Computed values

CuNi5Zn2 (I4/mmm), lattice parameters set to CuNi5Al2 values / DFT (LDA) / net magnetic moment: 0.00 μB per atom
Th2FeSnN2As2 (P-4m2) / HSE12s / net magnetic moment: 0.32 μB per atom
MnWP2 (P63/mmc) / DFT-PBEsol / net magnetic moment: 0.38 μB per atom
Co5Ga3 (Cmmm) / DFT (LDA) / net magnetic moment: 0.38 μB per atom
Zr2VAl3 (R-3m), magnetic moments reversed on every other (10-11) plane / hybrid DFT (HSE06) / net magnetic moment: 0.00 μB per atom
TmMg3 (Pm-3m), lattice parameters set to TmIn3 values / rMS-RPBEl / net magnetic moment: 0.34 μB per atom
C32H22CuN8O4S4 (P1) / rVV10+SOC / net magnetic moment: 0.01 μB per atom
L12 FePd3 / WC / net magnetic moment: 1.06 μB per atom [experiment: saturation moment per atom = 1.1 μB (Cu3Au type, atomically ordered, low temperature)]
PuSi (Fm-3m) / hybrid DFT (HSE06) (remark: not the ground state) / net magnetic moment: 2.53 μB per atom [experiment: PuSi (Pnma): saturation moment per atom = 0.165 μB (saturation magnetisation)]
Ba2RuNbO6 (I4/mmm) / BEEF-vdW / net magnetic moment: 0.10 μB per atom
MnCr2SiSe6 (R3), (0001)-plane biaxial strain: +1% / DFT (r2SCAN) / net magnetic moment: 1.10 μB per atom
CrAgTe4 (P2/m) / hybrid DFT (HSE06) / net magnetic moment: 0.00 μB per atom